epsilon-VO(PO4) (Cc, monoclinic), (010)-oriented surface by DFT (r2SCAN) -> ionization energy 8.40 eV
La2O2(SO4) (C2/c, monoclinic), (310)-oriented surface by r2SCAN+rVV10 -> ionization energy 6.38 eV
PaVO5 (110) (C2/c, monoclinic) by DFT (r2SCAN) -> ionization energy 8.70 eV
ZrO2 (C2/m), (001) surface by DFT (r2SCAN) -> ionization energy 6.77 eV
BiO2 (110) (C2/c, monoclinic) by r2SCAN+rVV10 -> ionization energy 5.13 eV
TlAs3O8 (0001) (P-3, trigonal) by DFT (r2SCAN) -> ionization energy 6.25 eV
SrNi2(PO4)2 (01-1) (P-1, triclinic) by r2SCAN+U -> ionization energy 6.93 eV
Cu2CdSnTe2Se2 (100) (C2, monoclinic) by r2SCAN+rVV10 -> ionization energy 4.93 eV
Li2CuO2 (Immm), (011) surface by DFT (r2SCAN) -> ionization energy 3.28 eV
Zn2Ti3O8 (110) (P4_332, cubic) by DFT (r2SCAN) -> ionization energy 7.94 eV
Sr2GeO4 (10-1) (P2_1/c, monoclinic) by DFT (r2SCAN) -> ionization energy 5.76 eV
SrVO2(PO4) (P2_1/c, monoclinic), (102)-oriented surface by DFT (r2SCAN) -> ionization energy 7.33 eV
ZrCuSiAs-type LaMnAsO (102) (P4/nmm, tetragonal) by DFT (r2SCAN) -> ionization energy 3.59 eV
Bi4O7 (110) (P-1, triclinic) by DFT (r2SCAN) -> ionization energy 5.18 eV
Tl2Te3O7 (01-2) (P-1, triclinic) by DFT (r2SCAN) -> ionization energy 6.19 eV
SmMoO4Cl (001) (C2/m, monoclinic) by DFT (r2SCAN) (remark: 4f levels left out) -> ionization energy 8.58 eV
stannite Cu2CdSnS4 (I-42m), (001) surface by DFT (r2SCAN) -> ionization energy 5.14 eV
CaH4P2O8 (010) (P-1, triclinic) by r2SCAN+rVV10 -> ionization energy 7.48 eV
La2HfO5 (210) (Pnma, orthorhombic) by DFT (r2SCAN) -> ionization energy 5.97 eV
La3GaO6 (110) (Cmc2_1, orthorhombic) by DFT (r2SCAN) -> ionization energy 4.96 eV
Sn2O3 (P21/c), (100) surface by DFT (r2SCAN) -> ionization energy 5.61 eV
zinc blende ZnS (110) (F-43m, cubic) by r2SCAN+rVV10 -> ionization energy 6.31 eV; vs experimental value: ionisation energy = 7.5 eV ((110) face, photoemission)
Pb3GeO5 (101) (P2_1, monoclinic) by r2SCAN+rVV10 -> ionization energy 5.51 eV
Sc2SiO5 (010) (P-1, triclinic) by DFT (r2SCAN) -> ionization energy 6.71 eV